Nb2GeO6 (space group C2/c), using the Nb2SnO6 cell parameters
functional: GW (G0W0 from HSE06)
calculated smallest direct gap: 3.554 eV

BaNiF6 (space group R-3m)
functional: HSE06 hybrid DFT
calculated smallest direct gap: 3.817 eV

Pb3ZnSTe3 (space group R3m), using the Cd3ZnSTe3 cell parameters
functional: HSE06 hybrid DFT
remark: doubtful: a control may not isolate what it is meant to, or may not be quite as described
calculated smallest direct gap: 0.991 eV
hole mass (harmonic mean over directions): 0.846 m_e
median energy of the optical transitions: 2.735 eV

LiAgB2S4 (space group I-4)
functional: TM
calculated smallest direct gap: 2.531 eV

Xe (space group Fm-3m), pressure: 4 GPa
functional: HISS
calculated smallest direct gap: 8.130 eV
observed: Xe (solid, Fm-3m) at ambient pressure: band gap = 9.28 eV (exciton absorption spectrum)

ZnHg3TeSe3 (space group Cm)
functional: HSE06 hybrid DFT
calculated smallest direct gap: 0.237 eV

Cu4Hg2SnGeSe8 (space group Amm2), using the Cu4Hg2SnGeS8 cell parameters
functional: HSE06 hybrid DFT
calculated smallest direct gap: 0.799 eV

scheelite-type YVO4 (space group I41/a), [001] axis strained uniaxially by -3%
functional: DD-RSH-CAM
calculated smallest direct gap: 5.745 eV
observed: unstrained YVO4 (I41/amd): band gap = 3.8 eV

SnGe3Se3Te (space group Amm2), under biaxial strain of +2% in the (100) plane
functional: HSE06 hybrid DFT
calculated smallest direct gap: 0.765 eV
median energy of the optical transitions: 2.302 eV
energy relative to the unstrained cell: 5.195 meV/atom
mean in-plane stress, positive in tension: 1.683 GPa

Sn2HfPbO6 (space group R3)
functional: HSE06 hybrid DFT
calculated smallest direct gap: 1.892 eV

BiTe2 (space group C2/m)
functional: HSE06 hybrid DFT
calculated smallest direct gap: 0.789 eV

C18H15NO2 (space group P21), pressure: 1.5 GPa
functional: HSE06+D3
calculated smallest direct gap: 4.358 eV
hole mass (harmonic mean over directions): 3.006 m_e

LiVPtZn (space group F-43m)
functional: HSE06 hybrid DFT
remark: doubtful: a missing or small moment may come from starting with too little spin, or none
calculated smallest direct gap: 0.823 eV
shear modulus (Hill average): 71.87 GPa
Young's modulus (Hill average): 186.8 GPa
elastic constant C11: 205.3 GPa
elastic constant C12: 130.7 GPa
elastic constant C44: 111.2 GPa

Na2ZnSnSe4 (space group I-42m), pressure: 1 GPa
functional: WC
calculated smallest direct gap: 1.414 eV

C10H8N2 (space group P21/c)
functional: r2SCAN+rVV10
calculated smallest direct gap: 3.308 eV

LiAgWO4 (space group I-4)
functional: DD-RSH-CAM
calculated smallest direct gap: 6.894 eV

ScSbTe3 (space group Cmc21)
functional: r2SCAN+D3(BJ)
calculated smallest direct gap: 1.094 eV

C6H4BrNO3 (space group P21/c), pressure: 2 GPa
functional: PBE0
calculated smallest direct gap: 2.901 eV

CsYbBr3 (space group Pm-3m)
functional: r2SCAN+SOC
remark: 4f levels left out
calculated smallest direct gap: 5.253 eV

Cu2HgGeS4 (space group Pmn21), pressure: 12 GPa
functional: HSE06 hybrid DFT
calculated smallest direct gap: 1.694 eV
median energy of the optical transitions: 6.594 eV
observed: Cu2HgGeS4 (high-temperature orthorhombic, Pmn21) at ambient pressure: band gap = 1.6 eV

CsAlAsH (space group P3m1)
functional: HSE06 hybrid DFT
calculated smallest direct gap: 2.687 eV

NaLiSc2S4 (space group P3m1)
functional: sX-LDA
calculated smallest direct gap: 3.191 eV

titanite-type CaGe2O5 (space group C2/c), pressure: 8 GPa
functional: HSE06 hybrid DFT
calculated smallest direct gap: 5.127 eV
median energy of the optical transitions: 12.55 eV

SnPt2S3Se3 (space group P3m1), under biaxial strain of -2.4% in the (0001) plane
functional: DD-RSH-CAM+SOC
calculated smallest direct gap: 1.500 eV

monoclinic NaHO
functional: DFT-LDA
calculated smallest direct gap: 3.175 eV

YGaI2Cl2 (space group P-1)
functional: vdW-DF
calculated smallest direct gap: 1.712 eV

BaMgF4 (space group Cmcm), +3% uniaxial deformation along [010], cell otherwise fixed
functional: SCAN0
calculated smallest direct gap: 10.25 eV
observed: unstrained BaMgF4 (Cmc21): optical gap = 9.5 eV (absorption onset from transmission and excitation spectra)

In2AlGaSe4 (space group P1), +1.6% biaxial strain in the (010) plane, other dimensions held
functional: HSE06 hybrid DFT
calculated smallest direct gap: 1.453 eV

C4Cl3CoO4Si (space group R3)
functional: r2SCAN+D3(BJ)
calculated smallest direct gap: 4.171 eV

CBrN (space group Pmmn), pressure: 1.5 GPa
functional: HSE06+D3
calculated smallest direct gap: 6.378 eV
hole mass (harmonic mean over directions): 1.439 m_e

AlBiO3 (space group P-3m1)
functional: DFT (PBEsol)
calculated smallest direct gap: 1.534 eV

Li2TlAsI6 (space group R-3)
functional: DFT-LDA
calculated smallest direct gap: 1.853 eV